First-principles data

compound; symmetry; observed; method; remark; atomic volume [Å³/atom]
Y2ScIn3Al2N8; Pm; -; DFT-PBEsol; -; 11.8
CsCrCl3; C2/m; CsCrCl3 (P63mc): volume = 28.38 Å³/atom (diffraction); DFT-r2SCAN; not the ground state; 28.5
SnSiO4; C2; -; DFT-PBE; -; 19.5
LaGe2TaO8; I-4m2; -; MACE-MPA-0+D3(BJ) (machine-learned potential); -; 12.8
MgCdAsCl; P3m1; -; DFT-r2SCAN; -; 28.0
PbBr2; P63mc; PbBr2 (Pnma): volume = 30.32 Å³/atom (diffraction); rVV10; -; 35.5
Zn4Sn2SiGeN8; P1; -; DFT-PBEsol; -; 12.0
MoW2GeSi5; Cm; -; DFT-PBEsol; -; 13.6